DFT results

With GGA-PBEsol, we obtain for A15 Nb$_{3}$Pb a cell volume per atom of 18.6 Å³/atom. Experiment gives Nb3Pb (Pm-3n) a volume of 18.96 Å³/atom (diffraction).
Calculations on neutral $\mathrm{V_{Al}}$ (site 5 of 5) in monoclinic GaAl$_{5}$N$_{6}$ (#8) (36-atom supercell) with GGA-PBE yield a total spin magnetic moment of the cell of 3 μB and a maximum local spin moment of 0.543 μB.
Calculations on the (11$\bar{2}$0) facet of trigonal GaInAsSb (#156) (film thickness 4.4 Å) with GGA-PBEsol yield an ionization potential (IP) of 5.14 eV.
With r²SCAN, we obtain for the (11$\bar{2}$0) facet of trigonal AgCoNiAl$_{3}$ (#156) (film thickness 8.4 Å) (remark: doubtful: it includes the strain energy of another functional's geometry) a specific surface energy of 1.50 J/m^2.
Calculations on a neutral Ga vacancy in GaAl3O6 (R3) (40-atom cell) with PBE+D3 yield a total spin magnetic moment of the cell of 3 μB and a maximum local spin moment of 0.556 μB.
Calculations on rhombohedral ZnSiAsBi (#160) with vdW-DF-C09 yield a D(E) averaged from about 0.2 eV below to about 0.2 eV above E$_{F}$ of 0.038 states/eV per atom.
With PET-OMat-S (machine-learned potential), we obtain for Si3Ge5 (P-43m) a B$_{0}$ of 69 GPa.
With GGA-PBEsol, we obtain for the (010) facet of monoclinic Ge$_{2}$SiN$_{4}$ (#11) (film thickness 6.1 Å) a calculated minimum direct band gap of 1.380 eV.